Simulation summary

According to TM, MgO3V (Cmcm) has a formation energy per atom of -2.59 eV/atom.
According to PBEsol, AgBiBr2Cs2I4 (I4/mmm) has an electron band mass of 0.22 m₀.
At the LDA level, Sb_Sc in C3Sc4 (I-43d) (sublattice concentration 1/16) shows a computed widest DOS gap near the Fermi level EF of 0.549 eV and a computed HOMO-LUMO energy gap ΔEHL of 0.549 eV.
At the DSH level, O3SiZn (R3m) shows a computed widest DOS gap near the Fermi level EF of 5.198 eV and a computed HOMO-LUMO energy gap ΔEHL of 5.198 eV.
At the MACE-MPA-0 (machine-learned potential) level, NbS8Zr3 (R-3m) (remark: doubtful: it includes the strain energy of another functional's geometry) shows a formation energy per atom of -1.35 eV/atom.
At the HSE06 level, the (100) surface of NbPt2 (Immm) (5.6 Å film) (remark: doubtful: it includes the strain energy of another functional's geometry) shows a surface energy per unit area of 2.46 J m⁻².
According to r²SCAN, a vanadium atom occupying an Au lattice site in L12-ordered Au3Cu (sublattice concentration 1/24) has an electronic density of states near the Fermi level (within about 0.4 eV) of 0.342 states/eV per atom, a spin polarization ratio near the Fermi energy of 15.18 % and a highest spin moment of any atom of 2.560 μ_B.
According to vdW-DF-C09, neutral O_i in CCrMn2 (Cmcm) (24-atom host supercell, chemical potentials taken from the elemental phases) (remark: doubtful: it includes the strain energy of another functional's geometry) has an E_f of -0.37 eV.
At the PBEsol level, neutral Au_Sb in AsAu2Cs4Sb (Amm2) (32-atom host supercell, chemical potentials taken from the elemental phases) shows an E_f of 1.82 eV.
According to r²SCAN, a (100) slab of AlNaSe2 (I4/mcm) (11.3 Å thick) has a surface energy per unit area of 0.19 J m⁻².
At the PBEsol level, Ta substituting for Hf (site 2 of 3) in Hf3TiIn (Cmcm) (8.33% Ta) shows an electronic density of states near the Fermi level (within about 0.4 eV) of 0.991 states/eV per atom.
According to r²SCAN, GaGeMn (P4/nmm) has an a-axis length of 4.014 Å, a lattice constant c of 5.888 Å, a density ρ of 6.906 g/cm^3, a mean nearest-neighbour distance of 2.523 Å and an average bond length from Ga to its 9 closest atoms of 2.721 Å. Measurements on it find a = 3.963, c = 5.895 Å (Cu2Sb type).
According to r²SCAN, neutral Cu_As in AsCuPd2 (Fm-3m) (cell size N_atoms = 32) has an electronic density of states near the Fermi level (within about 0.4 eV) of 0.431 states/eV per atom.
At the r2SCAN+D3(BJ)-ATM level, the (100) surface of AgCd2AlSe4 (I-42m) (6.0 Å film) shows a VBM depth below vacuum of 5.99 eV.
At the PBEsol level, the (100) surface of Tl2MnSiSe4 (I-42m) (4.0 Å film) (remark: not the ground state) shows a computed E_gap of 0.18 eV.
According to HSE06+D3(BJ), PtSTe (C2/m) has an electronic density of states near the Fermi level (within about 0.4 eV) of 0.173 states/eV per atom.
According to HSE06+D3, LiO2Cl (P42/ncm) has a volume of 14.0 Å3/atom. When it is measured, the volume is 14.35 Å³/atom (293 K, diffraction).
At the vdW-DF level, the (110) surface of Rb2AgRhCl6 (Fm-3m) (7.0 Å film) (remark: doubtful: it includes the strain energy of another functional's geometry) shows a surface energy per unit area of 0.37 J m⁻².
According to evGW0@r2SCAN, Br3IMgRb2 (C2/m) has a computed E_gap of 5.94 eV.
At the r²SCAN level, MgTe2 (Pnnm) shows an a-axis length of 5.807 Å, a b-axis lattice constant of 7.108 Å and a lattice constant c of 4.440 Å.
According to r²SCAN, Al_Sn in Ir2La5Sn (Fmmm) (sublattice concentration 1/4) has an a-axis length of 11.49 Å, a b-axis lattice constant of 11.47 Å, a lattice constant c of 14.15 Å, a ⟨dNN⟩ (dopant site, 10-fold coordination) of 3.467 Å and a volume change per atom of -0.457 %.
At the PBEsol+DMFT level, a (101) slab of Ga4Mn2Sc (I4/mmm) (7.9 Å thick) shows a largest persistent d-electron local moment in the paramagnet of 3.607 μ_B and a max. instantaneous d moment of 3.745 μ_B.
At the r²SCAN level, Mo_Nb in Li2NbO6Ta (P4mm) (sublattice concentration 1/4) shows a M_tot per cell of 1 μ_B.
According to PET-OMat-S (machine-learned potential), neutral Ni_V in NiPtV6 (Pm-3) (32-atom host supercell, chemical potentials taken from the elemental phases) has an E_f of 0.31 eV.
According to r2SCAN+SOC, a (11-20) slab of C2GeInTi4 (P-6m2) (4.6 Å thick) has an electronic density of states near the Fermi level (within about 0.2 eV) of 0.575 states/eV per atom.
According to r²SCAN, a (0001) slab of Mg4Zn3 (P6_3/m) (4.6 Å thick) has a surface energy per unit area of 0.74 J m⁻².
According to vdW-DF-cx, HgS3Se2Zn4 (Imm2) has a formation energy per atom of -0.67 eV/atom.
At the r²SCAN level, Pb_In in InNbO4 (C2/m) (sublattice concentration 1/6) shows a M_tot per cell of 1 μ_B and a highest spin moment of any atom of 0.182 μ_B.
According to PET-MAD-S 1.6 (machine-learned potential), Cd_Pd in Au6PdTi (C2/m) (sublattice concentration 1/4) has a substitution energy E_sub of -0.11 eV.
At the r²SCAN level, a (010) slab of AgCuNiSn (P2_1/m) (6.5 Å thick) shows a surface energy per unit area of 1.04 J m⁻².
At the r²SCAN level, neutral Zn_Sn in Mg3O8Sn2Zn (Imm2) (cell size N_atoms = 28) shows a M_tot per cell of 2 μ_B and a highest spin moment of any atom of 0.330 μ_B.
According to HSE06, Au5In4Ni (C2/m) has an electronic density of states near the Fermi level (within about 0.2 eV) of 0.354 states/eV per atom.